[mBJ] Zn2SiO4-II, +1.5% biaxial strain in the (001) plane (remark: doubtful): hole effective mass m_h* harmonically averaged over directions = 3.229 m_0
[DFT-LDA] Ru5Co [P-6m2], on the lattice of Ru5Ir: electronic density of states near the Fermi level (within about 0.2 eV) = 0.978 states/eV per atom, spin polarisation in the vicinity of the Fermi level = -1.80 %, maximum local spin moment = 1.155 Bohr magnetons
[r²SCAN] W3MoIr2Cu2 [Pm]: formation enthalpy = 0.08 eV per atom
[PET-OMat-S (machine-learned potential)] Ba2Zr2Hf3O12 [R-3]: min. optical phonon freq. at Γ (imag. as negative) = 82.74 cm^-1
[GGA-PBEsol] hcp Os: volume per atom = 14.0 Å3/atom; vs experiment: volume 13.99 Å³/atom (diffraction)
[HSE] Sc2YN3 [P-3m1] (remark: doubtful: the step to a band edge, which was taken from another method's bands, may not hold here): calculated band gap = 0.91 eV
[r²SCAN] Y2O3 [P-4m2]: B_0 = 118 GPa; vs experiment: Y2O3 (Ia-3): bulk modulus 148.9 GPa (polycrystal, 99.7% dense, ultrasonic)
[GGA-PBE] PbGe2SiO8 [C2], +0.5% uniaxial strain along [100]: strain energy per atom = -0.036 meV atom⁻¹, applied uniaxial stress (σ > 0 for tension) = 0.100 GPa
[PET-OMat-S (machine-learned potential)] Al3BN4 [P-43m], +1.2% biaxial strain in the (001) plane: volume per atom = 9.5 Å3/atom
[GGA-PBE] Sc3SbSe6, sheet: calculated band gap = 1.27 eV
[GGA-PBE] NaSnSb [P63mc]: volume per atom = 32.5 Å3/atom
[GGA-PBEsol] ordered Ga0.5Al0.5P [Cm]: average nearest-neighbor distance at the 4-coordinate Ga site = 2.360 angstrom
[r²SCAN] MnSeO4 [Cmcm] (remark: not the ground state; doubtful: it includes the strain energy of another functional's geometry): formation enthalpy = -1.19 eV per atom
[MACE-MPA-0 (machine-learned potential)] TiO2-II [Pbcn]: formation enthalpy = -3.17 eV per atom; vs experiment: TiO2 (phase not stated): formation enthalpy -909 kJ/mol, or -3.14 eV/atom (298 K)
[PET-MAD-S 1.6+D3(BJ) (machine-learned potential)] KNbO3 [Pm-3m], +1% biaxial strain in the (001) plane: volume per atom = 12.9 Å3/atom; vs experiment: unstrained KNbO3 (P4mm): volume 12.98 Å³/atom (diffraction)
[GGA-PBE] TaSiCSn [P3m1]: formation enthalpy = 0.29 eV per atom
[GGA-PBE] Ba2TiPbO6 [P4/mmm]: min. optical phonon freq. at Γ (imag. as negative) = -318.5 cm^-1
[r²SCAN] GeSiO4 [Cc], -1% biaxial strain in the (100) plane: a = 9.118 angstrom, length of lattice vector b = 4.786 angstrom, unit-cell parameter c = 8.688 angstrom, crystallographic density D_x = 3.175 g/cc, average distance from each atom to its closest neighbor = 1.631 angstrom, shortest bond length from O to its first coordination sphere = 1.598 angstrom
[GGA-PBEsol] marcasite-type OsP2: B_0 = 228 GPa
[PET-OMat-S (machine-learned potential)] HfTi2N2O [I4mm], -4.5% biaxial strain in the (001) plane: volume per atom = 9.9 Å3/atom
[GGA-PBEsol] Al4PAs2Sb [Pmm2], +0.8% uniaxial strain along [100]: calculated band gap = 0.64 eV
[GGA-PBEsol] ScRe2SiC [Cmcm]: calculated band gap = 0.00 eV
[PW91] ZrSiC2 [P3m1] (remark: doubtful): effective mass of electrons = 0.52 m_0
[DFT-LDA] MnP-type FeAs [Pnma], -1.2% biaxial strain in the (010) plane (remark: doubtful): electronic density of states near the Fermi level (within about 0.2 eV) = 0.698 states/eV per atom
[GGA-PBEsol] SnSi2O6 [C2]: crystallographic density D_x = 3.538 g/cc, average distance from each atom to its closest neighbor = 1.659 angstrom, a = 9.201 angstrom, length of lattice vector b = 4.864 angstrom, unit-cell parameter c = 5.682 angstrom, β (conventional cell) = 90.77 °
[LAK] HfCo3B2 [P6/mmm]: calculated band gap = 0.00 eV
[DFT-LDA] Pd2Te2SeS [P3m1], P3m1 order with 12% unlike pairs: calculated band gap = 0.00 eV
[r²SCAN] Hf2ZrVO8 [Cmmm], -3.6% biaxial strain in the (001) plane, other dimensions held: magnetization M = 0.08 μ_B/atom
[MACE-MPA-0 (machine-learned potential)] Cs2AgSbI6 [P4/mmm]: volume per atom = 45.8 Å3/atom
[DFT-LDA] TlInAsI [Fmmm] (remark: doubtful): electronic density of states near the Fermi level (within about 0.2 eV) = 0.189 states/eV per atom
[MACE-MPA-0 (machine-learned potential)] hcp Cd, -2% biaxial strain in the (0001) plane: volume per atom = 22.8 Å3/atom; vs experiment: unstrained Cd (P63/mmc): volume 21.59 Å³/atom (diffraction)
[GGA-PBE] Sc2InGaN4 [I4/mmm], +3% biaxial strain in the (001) plane: a = 4.653 angstrom, unit-cell parameter c = 8.814 angstrom, crystallographic density D_x = 5.750 g/cc, average distance from each atom to its closest neighbor = 2.171 angstrom, shortest bond length from N to its first coordination sphere = 2.075 angstrom, maximum distance from N to its first-shell neighbors = 2.332 angstrom